Calculated properties

| formula | space group | system | method | result | experimental value |
|---|---|---|---|---|---|
| ordered Ti0.5Zr0.5Zn | Fm-3m | - | MACE-MPA-0 (machine-learned potential) | shear modulus (Hill average) 37.77 GPa; Young's modulus (Hill average) 100.6 GPa; elastic constant C11 116.0 GPa; elastic constant C12 91.27 GPa; elastic constant C44 76.27 GPa; Poisson's ratio (Hill average) 0.332 | - |
| IrPb | P63/mmc | - | PET-OMAD-S (machine-learned potential) | volume 20.8 Å³ per atom | volume 19.21 Å³/atom (diffraction) |
| alpha-V2O5 | Pmmn | +1.5% biaxial strain in the (100) plane | PBEsol | lowest optical phonon at the zone centre (negative if imaginary) 66.13 cm⁻¹; mean electronic relative permittivity 5.338; long-wavelength refractive index (mean over directions) 2.311 | unstrained V2O5 (Pmmn): electronic permittivity 4, refractive index 2.42 |
| V2AuCu | P4mm | - | PBEsol | volume 13.7 Å³ per atom | - |
| VMnGa | I4mm | uniaxially strained by +0.75% along [001] | LDA | volume 12.0 Å³ per atom | - |
| In3Ga3AlSb7 | R3m | - | PET-MAD-S 1.6 (machine-learned potential) | formation energy -0.22 eV per atom | - |
| TaRuAl | Cmcm | - | HSE06 | volume 15.6 Å³ per atom | - |
| PbCd3S2Te2 | P3m1 | - | HSE06 | volume 32.2 Å³ per atom | - |